FeCu2Ga4 (I4/mmm) by MACE-MPA-0 (machine-learned potential) → volume per atom 14.5 Å³ per atom
BaSrHgSb$_{2}$ (Cmc2$_{1}$) by r2SCAN+D4 → volume per atom 35.1 Å³ per atom
Zr$_{4}$RhIn (P4/mmm) by LDA → volume per atom 19.9 Å³ per atom
NbRu$_{5}$ (Cmmm) by PBEsol → volume per atom 14.1 Å³ per atom
Rb$_{2}$Li$_{2}$OBr$_{2}$ (I4/mmm) by HSE06 → volume per atom 24.6 Å³ per atom
potassium hexafluoroarsenate (R-3) by PET-OMat-S (machine-learned potential) → volume per atom 15.3 Å³ per atom; vs experimental value: volume = 14.17 Å³/atom (291 K, diffraction)
GaB$_{4}$P$_{4}$Sb (I-4) by AM05 → volume per atom 14.4 Å³ per atom
YCoIn$_{5}$ (P4/mmm) by vdW-DF-C09 → volume per atom 21.7 Å³ per atom
Nb2MoO8 (P1) by SevenNet-l3i5 (machine-learned potential) → volume per atom 14.7 Å³ per atom
Ga$_{3}$Al$_{3}$P$_{2}$Sb$_{4}$ (P3m1), +0.75% axial strain in the [11-20] direction by PBEsol → volume per atom 25.9 Å³ per atom
Al$_{2}$W$_{5}$ (R-3m) by PET-OMAD-S (machine-learned potential) → volume per atom 15.4 Å³ per atom
Na2YAgBr6 (R3) by LDA → volume per atom 28.3 Å³ per atom
CuAl (Amm2) by SevenNet-l3i5 (machine-learned potential) → volume per atom 15.0 Å³ per atom; vs experimental value: CuAl (C2/m): volume = 14.03 Å³/atom (diffraction)
ScNiSi (P-62m) by r²SCAN → volume per atom 14.5 Å³ per atom; vs experimental value: ScNiSi (Pnma): volume = 14.81 Å³/atom (diffraction)
Sn$_{2}$Ge$_{2}$SSe$_{3}$ (R3m), +1.5% axial strain in the [11-20] direction by PBEsol (remark: doubtful: it relaxed to a cell whose proportions differ from the given one's by over 8%) → volume per atom 23.5 Å³ per atom
AgHg$_{2}$InTe$_{3}$Se (Cm) by PBEsol → volume per atom 32.2 Å³ per atom